{"compound": "RbKCl2", "space_group": "P4/mmm", "system": "+1% uniaxial strain along [100]", "observed": "unstrained K0.5Rb0.5Cl (alloy, rock salt, Fm-3m): density 2.434 g/cm³ (300 K, X-ray density)", "method": "GGA-PBE", "unit cell dimension c [Å]": 6.549, "ρ [g cm⁻³]": 2.296, "nearest-neighbor distance averaged over all atoms [Å]": 3.274, "shortest K–neighbor distance in the first coordination shell [Å]": 3.274, "longest center-to-vertex distance in the K coordination polyhedron [Å]": 3.286, "mean strain normal to the load axis [%]": -0.303}
{"compound": "In2PBi", "space_group": "R3m", "system": "-2.4% uniaxial strain along [11-20]", "method": "GGA-PBEsol", "unit cell dimension c [Å]": 22.20, "ρ [g cm⁻³]": 6.283, "nearest-neighbor distance averaged over all atoms [Å]": 2.635, "shortest Bi–neighbor distance in the first coordination shell [Å]": 2.821, "longest center-to-vertex distance in the Bi coordination polyhedron [Å]": 2.914, "mean strain normal to the load axis [%]": 0.842}
{"compound": "rhombohedral BaTiO3", "space_group": "R3m", "system": "+0.8% biaxial strain in the (10-10) plane", "observed": "unstrained BaTiO3 (P4mm): density 6.1 g/cm³; unstrained BaTiO3 (R3m): a = 5.656, c = 6.953 Å (diffraction)", "method": "GGA-PBE", "unit cell dimension c [Å]": 7.154, "ρ [g cm⁻³]": 5.666, "nearest-neighbor distance averaged over all atoms [Å]": 2.054, "shortest O–neighbor distance in the first coordination shell [Å]": 1.856, "longest center-to-vertex distance in the O coordination polyhedron [Å]": 1.899, "ε⊥ (normal to the (10-10) plane) [%]": -0.639}
{"compound": "HfNbCN", "space_group": "R3m", "method": "GGA-PBEsol", "remark": "doubtful", "unit cell dimension c [Å]": 15.59, "mean Hf-site bond distance (CN = 6) [Å]": 2.256}
{"compound": "AgCu3O2", "space_group": "R-3m", "system": "at 8 GPa", "method": "GGA-PBEsol", "remark": "doubtful", "unit cell dimension c [Å]": 9.086}
{"compound": "TaMoN2", "space_group": "P-3m1", "system": "+0.8% biaxial strain in the (10-10) plane", "method": "GGA-PBEsol", "unit cell dimension c [Å]": 5.777, "ρ [g cm⁻³]": 12.31, "nearest-neighbor distance averaged over all atoms [Å]": 2.189, "shortest Ta–neighbor distance in the first coordination shell [Å]": 2.204, "longest center-to-vertex distance in the Ta coordination polyhedron [Å]": 2.207, "ε⊥ (normal to the (10-10) plane) [%]": -0.579}
{"compound": "PZT 50/50", "space_group": "P4mm", "method": "GGA-PBE", "remark": "doubtful", "unit cell dimension c [Å]": 8.910}
{"compound": "hexagonal antiperovskite NaBa3N", "system": "-2% biaxial strain in the (10-10) plane", "observed": "unstrained NaBa3N (hexagonal antiperovskite, P63/mmc): a = 8.441, c = 6.982 Å", "method": "GGA-PBEsol", "unit cell dimension c [Å]": 6.721, "ρ [g cm⁻³]": 3.685, "nearest-neighbor distance averaged over all atoms [Å]": 2.971, "shortest Ba–neighbor distance in the first coordination shell [Å]": 2.682, "longest center-to-vertex distance in the Ba coordination polyhedron [Å]": 2.693, "ε⊥ (normal to the (10-10) plane) [%]": 1.586}